DFT results

CoPS (Pmn21) was studied in DFT-HSE06, where its calculated band gap equals 1.13 eV. Measurements on CoPS (pyrite-type derivative, tetragonal) find a band gap of 0.4 eV (298 K).
Within MACE-MPA-0 (machine-learned potential), Li2RhO3 (No. 71) is found to have a volume of 9.2 Å³ per atom.
Within DFT-r2SCAN, In5N3PAs (No. 160) is found to have a formation energy of -0.03 eV per atom.
CBr4 (I-42m) was studied in G0W0+BSE, where its binding energy of the lowest direct exciton equals 2.100 eV, its energy of the lowest bright exciton equals 5.317 eV, its reflectance at 589 nm equals 6.914 % and its refractive index at 589 nm equals 1.714. As measured, CBr4 (monoclinic, C2/c) has a refractive index of 1.726 (at 589 nm, greatest principal value).
Within v2-sregTM, WCo3 (No. 166) is found to have a net magnetic moment of 0.25 μB per atom.
Within DFT-r2SCAN, SnGeP2 (No. 122) is found to have a formation energy of 0.18 eV per atom.
Bi3O4Cl (No. 123) (same cell size and shape as Bi3O4Br) was studied in DFT-PBEsol, where its elastic constant C33 equals 66.65 GPa, its elastic constant C44 equals 9.12 GPa and its Poisson's ratio (Hill average) equals 0.313.
Within PET-OMat-S (machine-learned potential), Ni2Co3 (No. 139) is found to have a lowest optical phonon at the zone centre (negative if imaginary) of 129.4 cm⁻¹.
Within MACE-MPA-0 (machine-learned potential), RhPdO2 (R-3m) (-0.8% uniaxial strain along [0001]) is found to have a volume of 12.6 Å³ per atom.
Within HSE06+D3, In4Se5S3 (No. 8) (40% unlike-species pairs, Cm ordering) is found to have a calculated smallest direct gap of 1.056 eV and an energy relative to the Cm order with 44% unlike pairs of -6.929 meV/atom.
Within HSE06+D3, C7H5Br2NO2 (No. 2) (under 4.5 GPa pressure) is found to have a lattice constant a of 4.038 Å, a lattice constant b of 8.325 Å, a lattice constant c of 11.01 Å, a density of 2.834 g/cm³, a mean distance to the nearest neighbour of 1.232 Å and a shortest distance from N to its first shell of neighbours of 1.276 Å. In the lab, C7H5Br2NO2 (P-1) shows a = 4.259, b = 8.674, c = 12.083 Å (single crystal, 293 K, single-crystal X-ray diffraction, on the paper's own axes).
CsPtO6I (No. 149) was studied in MACE-MPA-0 (machine-learned potential), where its shear modulus (Hill average) equals 12.92 GPa, its Young's modulus (Hill average) equals 33.81 GPa, its elastic constant C11 equals 96.64 GPa, its elastic constant C12 equals 37.15 GPa, its elastic constant C13 equals 7.93 GPa and its elastic constant C33 equals 27.36 GPa.